DFT results

Task: estimate the HSE06 result for SiC [Imm2] (-1.6% biaxial strain in the (100) plane).
Answer: theoretical band gap 1.50 eV
Measurements on unstrained SiC (6-layer polytype, P63mc) find a band gap of 3.02 eV (an indirect gap, less the exciton's binding energy, at 4.2 K, by photoluminescence).

Task: estimate the TPSS result for Ti₂CuB₂ [Cmmm].
Answer: theoretical band gap 0.00 eV

Task: estimate the HSE06 result for LiCN [R3m].
Answer: theoretical band gap 6.59 eV

Q: What does HSE06 give for PbHg₂ZnS₄ [I4̄2m]?
A: The theoretical band gap is 1.41 eV.